Computed values

Within r²SCAN+SOC, a (100) slab of Sr3Hg2 (P4/mbm) (t_film = 4.6 Å) is found to have a WF of 2.78 eV. Within PBE, a (100) slab of MnP-type PdGe (Pnma) (t_film = 5.9 Å) is found to have a WF of 4.61 eV. The (11-20) surface of NiTeSe (P3m1) (5.5 Å film) was studied in LDA, where its density of electronic states g(E) within roughly 0.2 eV on either side of the Fermi level equals 0.709 states/eV per atom. Within PBE+D3, a (001) slab of rock-salt NaBr (t_film = 11.8 Å) is found to have a theoretical minimum vertical band gap of 4.298 eV. Experiment gives bulk NaBr (NaCl structure, Fm-3m) a band gap of 7.5 eV (approximate value). Within PBEsol, a (11-20) slab of AgCrTe2 (P-3m1) (t_film = 6.3 Å) is found to have a magnetization M of 0.75 μB per atom. A (10-10) slab of TiCrS2 (P-3m1) (t_film = 5.9 Å) was studied in PBE, where its density of electronic states g(E) within roughly 0.2 eV on either side of the Fermi level equals 0.351 states/eV per atom, its spin polarization near the Fermi level equals 0.62 % and its maximum site-projected spin moment equals 3.158 Bohr magnetons. rock-salt PbSe (Fm-3m) was studied in PBE, where its volume per atom equals 30.0 Å3/atom. In experiments on PbSe (Fm-3m), the volume is 28.71 Å³/atom (diffraction). Nb2VSi6 (C222) was studied in r2SCAN, where its density of electronic states g(E) within roughly 0.2 eV on either side of the Fermi level equals 0.413 states/eV per atom. Within RPBE, GaAlSb2 (R3m) (remark: doubtful: it includes the strain energy of another functional's geometry) is found to have an enthalpy of formation of -0.18 eV/atom. SnGeSi2O8 (C2) was studied in RPBE (remark: doubtful: it includes the strain energy of another functional's geometry), where its enthalpy of formation equals -1.85 eV/atom. HfSSe (C2/m) was studied in r²SCAN+D3(BJ), where its average interlayer distance d equals 6.064 Å. Substitutional Pb on the Al site (Pb_{Al}) in AlBN2 (P-4m2) (1 out of 8) was studied in PET-OMat-S (machine-learned potential), where its substitution energy equals 7.46 eV. Bi2Sb2S3Te3 (Cm) was studied in PET-OMat-S+D3(BJ) (machine-learned potential), where its isotropic shear modulus μ (Hill approximation) equals 17.44 GPa, its Hill-averaged Young's modulus equals 45.35 GPa and its ν (Hill average) equals 0.300. In7Mo (Im-3m) was studied in PET-OMat-S (machine-learned potential) (remark: not the ground state), where its stiffness matrix element C11 equals 43.22 GPa, its stiffness matrix element C12 equals 46.98 GPa, its stiffness matrix element C44 equals 14.85 GPa and its Γ-point frequency of the computational cell's topmost phonon branch equals 142.2 cm⁻¹. Within PBEsol, a (010) slab of LiAuAsCl (Pmmn) (t_film = 7.1 Å) is found to have a surface formation energy of 0.52 J/m^2. A neutral Ge-on-Sn antisite (site 2 of 3) in Sn5Ge7 (C2) (24-atom cell, Sn-rich) was studied in PET-MAD-S 1.6 (machine-learned potential), where its defect formation energy equals -0.27 eV. The (110) surface of Co3Pd (Pmmm) (8.3 Å film) was studied in PBEsol, where its WF equals 5.10 eV. Cs2Li2BrCl3 (P-4m2) was studied in PBE, where its ρ equals 3.139 g/cc, its average nearest-neighbor distance equals 2.721 Å, its unit-cell edge length a equals 5.044 Å, its lattice parameter c equals 9.689 Å, its average Br nearest-neighbor distance equals 2.659 Å and its average Cl nearest-neighbor distance equals 2.455 Å. Sr3Ca4La (Im-3m) was studied in PBE, where its K0 equals 19 GPa. β-Y2Si2O7 (C2/m) was studied in PBEsol, where its volume per atom equals 13.0 Å3/atom. In the lab, Y2Si2O7 (C2/m) shows a volume of 12.91 Å³/atom (100 K, diffraction). A neutral Bi-on-Te antisite (site 6 of 7) in GeBiSb3Te7 (P3m1) (36-atom cell) was studied in rVV10, where its mean radial shift ⟨Δr⟩ of the defect's first neighbours (negative if inward) equals -0.028 Å and its largest host-atom relaxation distance equals 0.058 Å. Substitutional Cr on the Ge site (Cr_{Ge}) in GeSi2N4 (Cc) (1 out of 4) was studied in PBEsol, where its unit-cell edge length a equals 6.529 Å, its lattice parameter b equals 9.351 Å, its lattice parameter c equals 5.682 Å, its avg. dopant–NN distance (4 neighbors) equals 1.832 Å and its atomic volume change ΔΩ/Ω0 equals 0.162 %. Fe9In2GeC3 (P-3m1) was studied in MACE-MPA-0 (machine-learned potential), where its isotropic shear modulus μ (Hill approximation) equals 99.02 GPa, its Hill-averaged Young's modulus equals 257.0 GPa, its Γ-point frequency of the computational cell's topmost phonon branch equals 630.2 cm⁻¹, its mixing energy relative to Fe3InC and Fe3GeC in the Pm-3m structure equals -9.053 meV atom⁻¹, its ν (Hill average) equals 0.298 and its speed of sound (longitudinal, polycrystalline) equals 6.495 km/s. Within HSE06, a neutral As vacancy (site 2 of 2) in Al6SbAs5 (P31m) (36-atom cell) is found to have a theoretical energy gap between occupied and unoccupied states of 0.000 eV and a maximum site-projected spin moment of 0.111 Bohr magnetons. Substitutional Fe on the In site (Fe_{In}) (next to 1 As and 3 P) in ordered InAs0.5P0.5 (P3m1) (1 out of 18) was studied in LDA (remark: doubtful: it includes the strain energy of another functional's geometry), where its substitution energy equals 1.80 eV. Ti substituting for Bi in BiFe2AlO6 (R3) (1 in 4) was studied in PBEsol (remark: doubtful), where its total spin magnetic moment of the cell equals 0.381 Bohr magnetons and its maximum site-projected spin moment equals 3.631 Bohr magnetons. Within r2SCAN, neutral antisite Ca on the Pd sublattice (Ca_{Pd}) (next to 6 Ca and 3 Pb) in CaPdPb (P-62m) (27-atom cell, chemical potentials of the pure elements) is found to have a defect formation energy of 1.91 eV. Within HSE06@PBE, the (010) surface of HfSiO4 (Cmmm) (9.8 Å film) is found to have a theoretical Eg of 2.97 eV. Experimentally, bulk HfSiO4 (amorphous) has a band gap of 6.0 eV. Within HSE06@PBE, an ultrathin sheet of ordered WSe1.5Te0.5 (C2/m) (1 monolayer) is found to have a theoretical minimum vertical band gap of 1.996 eV. Within revPBE, substitutional In on the Sn site (In_{Sn}) (site 2 of 3) in Ge2Sn3SiN8 (Pm) (1 out of 6) is found to have a maximum site-projected spin moment of 0.241 Bohr magnetons. A (0001) slab of hcp Al (t_film = 11.7 Å) was studied in PET-MAD-S 1.6 (machine-learned potential), where its surface formation energy equals 0.92 J/m^2. As measured, Al (Fm-3m) has a mean surface energy of 1.14 J/m² (at 23-32% of melting temperature, possibly oxidized surface, void annealing). A (010) slab of ordered In0.5Al0.5N (Pmc21) (t_film = 11.6 Å) was studied in PBE, where its ionisation energy equals 5.07 eV.